First-principles data

pyrochlore Sc2Si2O7 (Fd-3m); DFT (r2SCAN); mass density 4.28 g/cm^3; E_compound − E_competing phases 68 meV/atom; atomisation energy per atom 6.76 eV/atom [measured: density 4.28 g/cm³ (pyrochlore)]
Al2SbAs (I-42d); r2SCAN+rVV10; mass density 4.04 g/cm^3; E_compound − E_competing phases 18 meV/atom; atomisation energy per atom 3.74 eV/atom
Ni7PtSi8 (P-1); DFT (r2SCAN); mass density 6.99 g/cm^3; E_compound − E_competing phases 6 meV/atom; atomisation energy per atom 5.22 eV/atom; electronic DOS g(EF) 0.27 per eV per atom
NaCl-type strontium oxide; DFT (r2SCAN); mass density 5.01 g/cm^3; E_compound − E_competing phases -831 meV/atom; atomisation energy per atom 5.28 eV/atom [measured: density 5.05 g/cm³ (cubic), cohesive energy 5.18 eV per atom (with the zero-point motion left in, extrapolated to 0 K, from enthalpies of formation and atomisation)]
NZr2 (P4_2/mnm, No. 136); DFT (r2SCAN); mass density 6.74 g/cm^3; E_compound − E_competing phases -34 meV/atom; atomisation energy per atom 6.77 eV/atom; electronic DOS g(EF) 0.43 per eV per atom
ScTe4 (P4/mcc, No. 124); r2SCAN+rVV10; mass density 5.91 g/cm^3; E_compound − E_competing phases 67 meV/atom; atomisation energy per atom 3.50 eV/atom; electronic DOS g(EF) 0.36 per eV per atom
FeB-type zirconium monogermanide; DFT (r2SCAN); mass density 7.23 g/cm^3; E_compound − E_competing phases -27 meV/atom; atomisation energy per atom 5.66 eV/atom; electronic DOS g(EF) 0.17 per eV per atom
α-chromia; DFT (r2SCAN); mass density 5.24 g/cm^3; E_compound − E_competing phases -169 meV/atom; atomisation energy per atom 5.52 eV/atom [measured: density 5.21 g/cm³ (specific gravity), cohesive energy 5.57 eV per atom (rhombohedral, atomization enthalpy at 298 K, thermochemical cycle)]
CuAu-I AlAs2Ga; DFT (r2SCAN); mass density 4.48 g/cm^3; E_compound − E_competing phases 4 meV/atom; atomisation energy per atom 3.58 eV/atom
zinc oxide; DFT (r2SCAN); mass density 5.72 g/cm^3; E_compound − E_competing phases -971 meV/atom; atomisation energy per atom 3.79 eV/atom [measured: density 5.6 g/cm³ (zincite, synthetic), cohesive energy 174 kcal/mol (four-coordinate structure)]
AlFe7 (I4/mmm, No. 139); DFT (r2SCAN); mass density 7.31 g/cm^3; E_compound − E_competing phases 5 meV/atom; atomisation energy per atom 4.63 eV/atom; electronic DOS g(EF) 0.45 per eV per atom
MoFeP (Pnma); DFT (PBEsol); mass density 8.59 g/cm^3; E_compound − E_competing phases -164 meV/atom; electronic DOS g(EF) 0.88 per eV per atom